Simulation summary

Formula	Symmetry	Case	experiment	Method	Remark	Result
rhombohedral Au₅Ag	R32	-	-	LDA (VWN)	-	density of states within about 0.2 eV of the Fermi level 0.309 states/eV per atom
3C-SiC	-	under uniaxial strain of -2% in the [110] direction	unstrained SiC (3C, F-43m): smallest direct gap 6.0 eV (298 K)	PBE0	-	calculated smallest direct gap 6.285 eV
hcp Zn	P6₃/mmc	+3% biaxial strain parallel to (112̄0)	unstrained Zn (P63/mmc): electron–phonon coupling constant 0.38 (by McMillan's formula, from Tc and Debye temperature, mu* = 0.1)	PBEsol	-	electron-phonon coupling constant λ 0.748; electrons' mean free path at 300 K 9.936 nm
rhombohedral BaTiO3	R3m	at 5 GPa	BaTiO3 (perovskite): band gap 3.2 eV (approximate, undoped)	HSE06	-	calculated band gap 3.47 eV
tetragonal RuIrCuAg	P4mm	-	-	PBEsol	-	lowest optical phonon at the zone centre (negative if imaginary) 96.93 cm⁻¹; resistivity from phonons at 300 K (in the basal plane) 6.770 μΩ cm; resistivity from phonons at 300 K (along c) 12.60 μΩ cm; electron-phonon coupling constant λ 0.179; electrons' mean free path at 300 K 13.50 nm
rhombohedral CaCN₂	R3̄m	under uniaxial strain of +1.5% in the [0001] direction	-	HSE06@PBE	-	calculated band gap 4.93 eV
tetragonal MgSnO₂	P4̄m2	cell parameters taken from MgZnO₂	-	LDA	-	density of states within about 0.2 eV of the Fermi level 0.132 states/eV per atom
B2 RhY	Pm-3m	-	a = 3.41 Å (CsCl type, 298 K)	PBEsol	-	density 8.229 g/cm³; mean distance to the nearest neighbour 2.929 Å; lattice constant a 3.383 Å; mean distance from the Y site to its 8 nearest neighbours 2.929 Å
rhombohedral CsCl	R3̄m	-	CsCl (CsCl type, Pm-3m): density 3.988 g/cm³	PBEsol	-	lattice constant a 5.756 Å; lattice constant c 7.054 Å; density 4.143 g/cm³; mean distance to the nearest neighbour 3.525 Å; mean distance from Cs to its 8 nearest neighbours 3.526 Å
LaRu2P2	I4/mmm	on the lattice of LaNi2P2	-	PBE	-	density of states within about 0.2 eV of the Fermi level 0.421 states/eV per atom
hexagonal BaAlSi	P6̄m2	-	-	PBEsol	-	resistivity from phonons at 300 K (in the basal plane) 56.10 μΩ cm; resistivity from phonons at 300 K (along c) 209.6 μΩ cm; electron-phonon coupling constant λ 0.785; electrons' mean free path at 300 K 2.964 nm
zinc-blende BP	F-43m	-1.2% biaxial strain in the (001) plane	-	PBEsol	-	hole mass (harmonic mean over directions) 0.276 m_e; energy relative to the unstrained cell 4.540 meV/atom; mean in-plane stress, positive in tension -4.879 GPa
tetragonal Ca₂ZnN₂	I4/mmm	4 GPa	Ca2ZnN2 (I4/mmm) at ambient pressure: volume 16.26 Å³/atom (diffraction)	PBE	-	volume 15.6 Å³/atom
NiAs-type SnCu	P63/mmc	-	-	PBEsol	-	resistivity times mean free path, ρλ (in the basal plane) 8.452 10⁻¹⁶ Ω m²; resistivity times mean free path, ρλ (along c) 10.04 10⁻¹⁶ Ω m²
tetragonal Li₂ZnCdAs₂	P4̄m2	-	-	PBEsol	-	volume 18.6 Å³/atom
tetragonal B₂NAs	P4̄m2	-	-	PBEsol	-	volume 9.5 Å³/atom
tetragonal Mo₂NbCN₂	I4mm	-	-	optB86b-vdW	-	density of states within about 0.2 eV of the Fermi level 0.555 states/eV per atom
rhombohedral MgZnO₂	R3̄m	+3% biaxial strain parallel to (0001)	-	PBEsol	-	transverse speed of sound in a polycrystal 3.713 km/s; elastic Debye temperature 573.9 K
BeCu2S2	I4/mmm	-	-	PBEsol	without LO-TO splitting	top optical phonon 316 cm-1
hexagonal MgB₂	-	20 GPa	MgB2 (P6/mmm) at ambient pressure: band gap 0 eV (a metal, no gap)	r2SCAN	-	calculated band gap 0.00 eV
trigonal SrMg₂Sb₂	P3̄m1	+1% biaxial strain parallel to (0001)	-	PBEsol	without LO-TO splitting	top optical phonon 237 cm-1
cubic LiRhAl₂	Fm3̄m	cell parameters taken from LiRhGa₂	-	rSCAN	-	density of states within about 0.2 eV of the Fermi level 0.351 states/eV per atom; mean Fermi velocity 8.499 10⁵ m/s
L10 AuCu	P4/mmm	-	-	PBEsol	-	elastic Debye temperature 239.4 K
PtS	P42/mmc	-	volume 18.36 Å³/atom (diffraction)	PET-OMat-S (machine-learned potential)	-	volume 19.0 Å³/atom